Simulation summary

[DFT (PBEsol)] wurtzite AlN (space group P63mc), -1.5% uniaxial strain along [1-100] (remark: without LO-TO splitting): highest zone-center phonon frequency = 720 cm-1; vs observed: AlN (F-43m): highest zone-centre phonon 646 cm⁻¹ (film, infrared spectroscopic ellipsometry)